HgIn2Se4 (space group I-4) by LAK -> calculated minimum vertical gap between the valence and conduction bands 1.20 eV; vs measured: band gap 1.58 eV (experimental column of Table 2)
hexagonal La3CuGeSe7 (space group P63, hexagonal) by RPBE -> calculated minimum vertical gap between the valence and conduction bands 1.30 eV; vs measured: band gap 2.0 eV (hexagonal, approximate value)